DFT results

compound	space group	case	expt.	method	result
tetragonal Ba2CoF6	#139	-	-	DFT-HSE06	largest spin moment on one atom 2.765 μB
orthorhombic TaMnRhPt	#47	parallel spins	-	DFT-PBEsol	largest spin moment on one atom 2.331 μB; density of states within about 0.4 eV of the Fermi level 0.700 states/eV per atom; spin polarisation near the Fermi level -14.78 %
α-oxygen	-	-3% isotropic strain within the (100) plane	-	rVV10	largest spin moment on one atom 0.645 μB; energy relative to the unstrained cell 0.881 meV/atom; mean in-plane stress, positive in tension -0.294 GPa
monoclinic Na2AuCoO4	#6	at 4 gigapascals	-	DFT-r2SCAN	largest spin moment on one atom 1.582 μB
orthorhombic CaGdIrPt	#38	-	-	DFT-PBEsol	largest spin moment on one atom 6.792 μB
CrHfF6	I4/mmm	at 3 GPa	-	N12	largest spin moment on one atom 3.668 μB; magnetocrystalline anisotropy (positive for an easy axis) 0.156 meV/atom; magnetocrystalline anisotropy per volume (positive for an easy axis) 1.531 MJ/m³; orbital moment of the most magnetic element -0.059 μB
triclinic sodium manganese(III) oxide	#2	-	ordered moment = 2.92 μB (for Mn, neutron powder diffraction)	PBE0	largest spin moment on one atom 3.720 μB
PuF3	P63/m	-	-	DFT-PBEsol	largest spin moment on one atom 4.976 μB